First-principles data

wurtzite GaP in No. 186, ε_[11-20] = +2.4%, uniaxial; GFN1-xTB (tight binding); V/N: 23 Å³/atom [observed: unstrained GaP (F-43m): volume 20.24 Å³/atom (diffraction)]
β-Na3SbS4, external pressure of 2 GPa; PET-MAD-S 1.6 (machine-learned potential); V/N: 21 Å³/atom [observed: Na3SbS4 (P-421c) at ambient pressure: volume 23.39 Å³/atom (diffraction)]
ordered Cd0.5Hg0.25Zn0.25Te in No. 156, P3m1 atomic arrangement with 30% mixed pairs; SevenNet-l3i5 (machine-learned potential); V/N: 35 Å³/atom
Cd2Rb4CS2 in No. 123; PET-MAD-S 1.6 (machine-learned potential); V/N: 30 Å³/atom